According to rev-vdW-DF2, an Al substitutional on Sn (AlSn) (14-fold site) in Nb4Sn3 in #139 (on 1 of 15 sublattice sites) (remark: doubtful: it includes the strain energy of another functional's geometry) has a substitutional energy of -0.25 eV.
At the DFT (r2SCAN) level, Sc8C2N2SeS3 in #12 shows a density of electronic states g(E) within roughly 0.4 eV on either side of the Fermi level of 0.260 states/eV per atom and a Sc4CNSe2–Sc4CNS2 mixing energy (P2/m endmembers as reference) of 6.960 meV atom⁻¹.
According to DFT (PBEsol), the (11-20) surface of Sc2ZrO in P63/mmc (6.3 Å film) has an E_surf of 1.56 J/m^2.
According to DFT (r2SCAN), BaMgIn2Ga2 in #164 (remark: doubtful) has a BaMgGa4–BaMgIn4 mixing energy (P6/mmm endmembers as reference) of 24.50 meV atom⁻¹.
At the HISS level, Fe2Sb3 (10-11) in #167 (5.2 Å slab) shows a computed band gap Eg of 0.00 eV.
At the DFT (PBEsol) level, Nb2Mo2O9N in #1 (intermediate pair) shows a density of electronic states g(E) within roughly 0.4 eV on either side of the Fermi level of 0.203 states/eV per atom and a binding energy Eb of the defect pair (negative for attraction) of -0.913 eV.
According to PET-OMAD-S+D3(BJ) (machine-learned potential), LiAgHgSnS3Te in #1 has a transverse sound velocity vt of the polycrystalline aggregate of 1.577 km s⁻¹ and a Debye temperature derived from elastic moduli of 183.6 K.
At the rev-vdW-DF2 level, VTeI in #11 shows a computed band gap Eg of 0.32 eV.
At the DFT (r2SCAN) level, the neutral Zr vacancy (Vac_Zr) in a sheet of ZrVTe4 (supercell size: 36 atoms, reference: pure elements) shows a defect formation energy of 4.66 eV.
According to DFT (PBEsol), Nb3N2 (10-11) in #167 (6.5 Å slab) has a density of electronic states g(E) within roughly 0.2 eV on either side of the Fermi level of 0.633 states/eV per atom.
According to vdW-DF-cx, MnCuGa (10-10) in #189 (14.1 Å slab) has a density of electronic states g(E) within roughly 0.2 eV on either side of the Fermi level of 0.671 states/eV per atom, a spin polarisation in the vicinity of the Fermi level of -42.26 % and a maximum site-projected spin moment of 3.813 Bohr magnetons.
According to DFT (r2SCAN), a Hf substitutional on W (HfW) in NbWCr2 in #123 (on 1 of 8 sublattice sites) has a density of electronic states g(E) within roughly 0.4 eV on either side of the Fermi level of 0.707 states/eV per atom.
According to rMS-RPBEl, Mo8Co5Ir3 in #42 (remark: doubtful: it includes the strain energy of another functional's geometry) has a formation enthalpy of -0.08 eV per atom.
According to DFT (PBEsol), YAu6Al in #12 has a formation enthalpy of -0.47 eV per atom.
At the rMS-RPBEl level, rhombohedral NaN3 (10-10) (8.4 Å slab) shows a computed band gap Eg of 1.97 eV.
According to DFT (r2SCAN), Ga2PAs (100) in #29 (10.2 Å slab) has a computed minimum direct band gap of 1.202 eV. In the lab, GaP0.5As0.5 (alloy, F-43m) shows a smallest direct gap of 2.04 eV (polycrystal, 1e+17 carriers per cm³, 300 K, electroreflectance).
According to WC, a neutral H interstitial in CuGa5O8 in F-43m (28-atom cell, from the pure elements) (remark: doubtful: it includes the strain energy of another functional's geometry) has a defect formation energy of 0.95 eV.
According to WC, NbAu2Zn3 (101) in #123 (11.1 Å slab) has a computed band gap Eg of 0.00 eV.
According to r2SCAN+D4, MgCd2Hg2S5 (100) in #119 (4.1 Å slab) has an E_surf of 0.43 J/m^2.
According to HSE12s, a sheet of γ′-GaSe (3 monolayers) has an IP of 5.83 eV. Measurements on GaSe (P-6m2) find an ionisation energy of 5.4 eV (ultraviolet photoemission in ultrahigh vacuum).
At the LAK level, the neutral Ti vacancy (VTi) (site 2 of 2) in HfTi4C5 in #139 (supercell size: 50 atoms, reference: pure elements) (remark: doubtful: it includes the strain energy of another functional's geometry) shows a defect formation energy of 9.14 eV.
At the hybrid DFT (HSE06) level, NaIrS2 (11-20) in #164 (7.3 Å slab) shows a computed minimum direct band gap of 1.337 eV.
At the DFT (PBEsol) level, a Cl substitutional on O (ClO) in LiNO3 in #15 (on 1 of 18 sublattice sites) (remark: doubtful: it relaxed to a cell whose proportions differ from the given one's by over 8%) shows a substitutional energy of 2.51 eV.
According to hybrid DFT (HSE06), AuCu3-type UIr3 (111) (9.2 Å slab) has a density of electronic states g(E) within roughly 0.2 eV on either side of the Fermi level of 0.719 states/eV per atom.
At the GLLB-SC level, Cd3ZnS3Se in #25 shows a me* of 0.15 mₑ.
According to hybrid DFT (HSE06), Y2Ni2Sn (010) in #71 (5.6 Å slab) has a computed band gap Eg of 0.00 eV.
According to hybrid DFT (HSE06), Hf4C2AsS (11-20) in #187 (8.4 Å slab) (remark: doubtful: it includes the strain energy of another functional's geometry) has an E_surf of 2.37 J/m^2.
At the DFT-LDA level, a N substitutional on S (NS) (site 3 of 3) in Ca6S5 in #12 (on 1 of 15 sublattice sites) (remark: doubtful: it includes the strain energy of another functional's geometry) shows a substitutional energy of 2.00 eV.
At the SevenNet-0 (machine-learned potential) level, monoclinic Y2O3 (001) in #12 (14.0 Å slab) shows an E_surf of 1.81 J/m^2. Measurements on Y2O3 (monoclinic, C2/m) find a mean surface energy of 2.78 J/m² (surface enthalpy).
According to optB88-vdW, neutral antisite In on the Te sublattice (InTe) (site 3 of 5) in a sheet of InSb5Se4Te5 (supercell size: 30 atoms, reference: pure elements) (remark: doubtful: it includes the strain energy of another functional's geometry) has a defect formation energy of 1.24 eV.
At the PET-OMat-S (machine-learned potential) level, LuWO4 in P2/c shows a volume of 12.2 Å^3/atom.
At the HSEsol level, WRhPtNi in #119 shows a density of electronic states g(E) within roughly 0.4 eV on either side of the Fermi level of 0.417 states/eV per atom.